A sheet of SnBiSbTe4 in R3m (1 layer) was studied in hybrid DFT (HSE06) (remark: doubtful), where its ionization potential (IP) equals 5.22 eV.

Within DFT-PBEsol, monoclinic Zr-Ta-Ga compound ZrTa$_2$Ga$_9$ in C2/m, No. 12 is found to have a density of states within about 0.4 eV of the Fermi energy of 0.214 states/eV per atom.

Te-site As in rhombohedral PbSnSTe in R3m, No. 160 (1 out of 7) was studied in DFT-PBE (remark: doubtful), where its ΔE$_{sub}$ equals 0.73 eV.

Within HSE06@PBE, rutile-type zirconium(IV) oxide(100) surface (12.3 Å thick) is found to have a computed band-gap energy of 5.63 eV. In experiments on bulk ZrO2 (phase not stated), the band gap is 5.7 eV (approximate).

Within DFT-PBEsol, B1 caesium fluoride(110) surface (10.5 Å thick) is found to have a mean nearest-neighbour distance of 2.863 Å, a geometric slab thickness excluding atomic radii of 8.287 Å and a min. internuclear distance of 2.819 Å.

rhombohedral zinc tin bromide (ZnSnBr$_6$) in R3, No. 146 was studied in PBE+D3(BJ), where its ε$_s$ equals 8.8.

Within r2SCAN+rVV10, NiAgCu2 in P21/m (remark: doubtful: it includes the strain energy of another functional's geometry) is found to have an enthalpy of formation of 0.18 eV per atom.

Within PET-OMAD-S (machine-learned potential), the (110) facet of tetragonal titanium vanadium carbide (TiVC$_2$) in P4/mmm, No. 123 (12.6 Å thick) is found to have a surface energy of 1.60 J m⁻².

Within revTPSS, Ca9Sn2GeO3 in P-3m1 (remark: doubtful: it includes the strain energy of another functional's geometry) is found to have a Ca$_3$SnO–Ca$_3$GeO mixing energy (Pm-3m endmembers as reference) of 2.809 meV atom⁻¹.

A neutral H interstitial in C in C2/m (36-atom cell, from the pure elements) was studied in PET-OMat-S (machine-learned potential) (remark: doubtful: it includes the strain energy of another functional's geometry), where its E$_f$ equals 3.22 eV.

Within PET-OMat-S (machine-learned potential), monoclinic Mn-Cu compound Mn$_2$Cu$_3$(100) surface in C2/m, No. 12 (3.7 Å thick) is found to have a surface energy of 1.69 J m⁻².

Within hybrid DFT (HSE06), a two-dimensional crystal of rhombohedral dibismuth triselenide in R-3m, No. 166 (2-layer) is found to have a computed minimum direct energy gap of 0.949 eV. In the lab, Bi2Se3 (tetradymite-type layered, R-3m) shows an optical gap of 0.52 eV (few layers, film, 6 layers, optical absorption).

Within DFT (LDA), a neutral vacant Si site (site 2 of 4) in trigonal SnSi$_4$C$_5$ in P3m1, No. 156 (cell size N$_{atoms}$ = 30) (remark: doubtful: the moment doesn't fit the electron count, so bands are partly filled on this k-mesh) is found to have a total spin moment per cell of 1.125 μ_B and a maximum spin magnetic moment on a single atom of 0.142 μ_B.

orthorhombic bismuth selenide chloride(001) surface in Pnma, No. 62 (7.8 Å thick) was studied in DFT (LDA), where its electron affinity equals 4.62 eV.

cubic tungsten(VI) sulfide in Pm-3m, No. 221 was studied in HSEsol, where its computed band-gap energy equals 0.00 eV.

Within DFT-PBE, monoclinic barium indium antimonide (Ba$_3$In$_2$Sb$_4$) in C2/m, No. 12 is found to have a density ρ of 5.521 g/cm³, a mean nearest-neighbour distance of 3.166 Å, a lattice constant a of 17.82 Å, a unit cell dimension b of 4.860 Å, a unit-cell parameter c of 8.274 Å and a cell angle beta (conventional cell) of 108.6 deg.